{"compound": "(010) Ga4AsSb3 surface", "space_group": "Cm, No. 8", "system": "8.5 Å film", "method": "r2SCAN meta-GGA", "ionization potential [eV]": 4.85}
{"compound": "(10-10) PtSb2 surface", "space_group": "P-3m1, No. 164", "system": "6.9 Å film", "method": "DFT (PBE)", "surface energy per unit area [J/m2]": 0.59}
{"compound": "BaSr2Ti3O9", "space_group": "P-3m1, No. 164", "system": "Ru dopant on a Ti site (Ru_Ti) (site 2 of 2), 1 in 6", "method": "DFT (PBEsol)", "remark": "doubtful", "total magnetization of the cell [μB]": 0.500, "highest spin moment of any atom [μB]": 0.248}
{"compound": "BiSbAs2O10", "space_group": "P-1", "method": "DFT (PBE)", "hole conductivity effective mass (directional harmonic mean) [mₑ]": 2.495}
{"compound": "WN2", "space_group": "P63/mmc", "system": "(11-20) surface, 7.3 Å film", "method": "DFT (PBE)", "work function φ [eV]": 3.87}
{"compound": "VNbS4", "space_group": "P-6m2", "system": "Co substituting for V, 1 in 4", "method": "DFT (PBEsol)", "remark": "doubtful: it includes the strain energy of another functional's geometry", "substitution energy E_sub [eV]": 1.78}
{"compound": "TaZrTe2S2", "space_group": "P2/m, No. 10", "method": "r²SCAN+rVV10", "remark": "doubtful: it includes the strain energy of another functional's geometry", "E_form [eV/atom]": -1.07}
{"compound": "monoclinic RbTaO3", "space_group": "C2/m", "method": "DFT (PBEsol)", "cell volume per atom [Å3/atom]": 16.5, "measured": "volume 16.53 Å³/atom (diffraction)"}
{"compound": "theta-Al2O3", "space_group": "C2/m", "system": "(100) surface, 11.5 Å film", "method": "DFT (PBEsol)", "ionization potential [eV]": 6.98}
{"compound": "(110) AlSb surface", "system": "6.6 Å film", "method": "r2SCAN meta-GGA", "ionization potential [eV]": 5.12, "measured": "ionisation energy 5.15 eV (single crystal, (110) face, photoelectric threshold)"}
{"compound": "Hf2S3Se", "space_group": "Cm, No. 8", "system": "2D sheet, 3 layers", "method": "PBEsol+D3(BJ)", "electron affinity [eV]": 5.29}
{"compound": "HfZrCl8", "space_group": "P2, No. 3", "method": "PBE+D3(BJ)", "remark": "doubtful", "cell volume per atom [Å3/atom]": 27.3}
{"compound": "CsRb", "system": "(010)-oriented slab, about 13 Å thick (on the ordered crystal's own axes), with Na for the outermost Cs", "method": "DFT (PBEsol)", "DOS within ~0.2 eV of E_F [states/eV per atom]": 0.986}
{"compound": "Pb2Cd3HgSe2Te4", "space_group": "Cm, No. 8", "method": "r2SCAN meta-GGA", "m_e* [mₑ]": 0.27}
{"compound": "GaAl5N6", "space_group": "Cm, No. 8", "system": "C dopant on a N site (C_N) (site 1 of 6), 8.33% C", "method": "DFT (PBE)", "total magnetization of the cell [μB]": 1, "highest spin moment of any atom [μB]": 0.283}
{"compound": "WMoS2Se2", "space_group": "Pm, No. 6", "system": "Cl dopant on a Se site (Cl_Se) (site 1 of 4), 25% Cl", "method": "r²SCAN+D3(BJ)", "cell parameter a [Å]": 5.541, "unit-cell parameter b [Å]": 3.210, "c lattice constant [Å]": 12.80, "average bond length at the dopant site (3 nearest neighbors) [Å]": 2.538, "relative change in volume per atom [%]": -1.184}